Crystal & Space group & System & Theory & Remark & Result & measured \\
\hline
LaYIrPd & F-43m & - & r2SCAN & - & mean atomic volume 22.2 A^3/atom & - \\
SiSn & P3m1 & biaxially strained by +2.4% in the (10$\bar{1}$0) plane & HISS & - & DOS within ~0.2 eV of E$_F$ 0.085 states/eV per atom & - \\
Co$_5$Pt & Cmmm & - & r2SCAN & - & DOS within ~0.2 eV of E$_F$ 0.702 states/eV per atom; spin polarization near the Fermi level -64.69 %; Voigt–Reuss–Hill shear modulus 104.8 GPa; isotropic Young's modulus in the Voigt–Reuss–Hill (VRH) scheme 269.3 GPa; maximum spin magnetic moment on a single atom 2.061 Bohr magnetons; VRH Poisson's ratio 0.285 & - \\
Sr$_4$SSe$_3$ & Pmmm & - & PBEsol & - & bulk modulus B$_0$ 47 GPa & - \\
Al6Ge5 & R-3c & - & r2SCAN & - & mean atomic volume 20.1 A^3/atom & - \\
TiTe$_2$ & P6$_3$mc & biaxially strained by +1.5% in the (0001) plane & r²SCAN+D3(BJ) & - & lowest optical phonon frequency at Γ (imaginary shown as negative) 21.00 1/cm & - \\
RbBaF$_3$ & R3c & - & PBEsol & doubtful & m$_h$* (harmonic average over directions) 2.658 m_0 & - \\
Fe$_4$AlGaB$_4$ & C2/m & - & PBEsol & doubtful: it relaxed to a cell whose proportions differ from the given one's by over 8% & E$_{mix}$ (ref. Fe$_2$AlB$_2$ and Fe$_2$GaB$_2$, both Cmmm) -1.953 meV atom⁻¹; VRH Poisson's ratio 0.278; longitudinal wave speed c$_L$ in a polycrystal 7.417 km s⁻¹; polycrystalline shear wave velocity 4.110 km s⁻¹; Debye characteristic temperature from elastic data 657.4 K & - \\
Y$_2$S$_3$ & R$\bar{3}$ & at the lattice parameters of Sc$_2$S$_3$ & HSE06 & - & calculated electronic band gap 2.66 eV & unstrained Y2S3 (monoclinic, P21/m): band gap = 2.58 eV \\
ScTiNi$_4$ & F$\bar{4}$3m & - & LDA (VWN) & - & DOS within ~0.2 eV of E$_F$ 0.951 states/eV per atom & - \\
Ba$_2$CuZn & R3m & - & HSE06 & - & E$_{form}$ -0.13 eV/atom & - \\
RbAlSbH & R3m & - & PBEsol+SOC & - & calculated minimum vertical band gap 1.501 eV & - \\
Ta3TiV2Cu2 & Pmm2 & - & r²SCAN+D3(BJ) & - & calculated electronic band gap 0.00 eV & - \\
In$_3$GaAlN$_5$ & R3m & - & HSE06 & - & calculated electronic band gap 1.19 eV & - \\
BCl & P42/nmc & at 1 GPa & HSE06+D3 & - & mean atomic volume 21.0 A^3/atom & BCl (P42/nmc) at ambient pressure: volume = 22.29 Å³/atom (diffraction) \\
ZrSeTe & C2/m & [100] axis strained by +1.6%, remaining dimensions unchanged & vdW-DF-cx & - & DOS within ~0.2 eV of E$_F$ 0.141 states/eV per atom & - \\
Hf$_4$Nb$_4$MgIn & Cmmm & - & r2SCAN & - & DOS within ~0.2 eV of E$_F$ 0.895 states/eV per atom & - \\
Cu$_3$N & Pm$\bar{3}$m & biaxially strained by +2.25% in the (001) plane & r2SCAN & - & strain energy 11.87 meV atom⁻¹; average in-plane stress (tensile positive) 5.893 GPa & - \\
HgZn$_3$SeTe$_3$ & R3m & pressurized to 2 GPa & PBEsol & - & mean atomic volume 27.0 A^3/atom & - \\
TiCu$_3$ & P4/mmm & - & SG4 & - & lowest optical phonon frequency at Γ (imaginary shown as negative) 142.3 1/cm & - \\
La$_7$In & Fm$\bar{3}$m & - & HISS & - & calculated electronic band gap 0.00 eV & - \\
low cristobalite (SiO$_2$) & - & +2% (100) biaxial strain, out-of-plane dimension fixed & r2SCAN & - & calculated electronic band gap 6.26 eV & unstrained SiO2 (α-quartz, P3121): band gap = 8.9 eV \\
Ag2GaAlS4 & I-4 & - & AM05 & - & calculated electronic band gap 1.45 eV & - \\
Mg$_2$HgI$_6$ & C2/m & - & rVV10 & - & Voigt–Reuss–Hill shear modulus 7.87 GPa; isotropic Young's modulus in the Voigt–Reuss–Hill (VRH) scheme 20.84 GPa; VRH Poisson's ratio 0.324 & - \\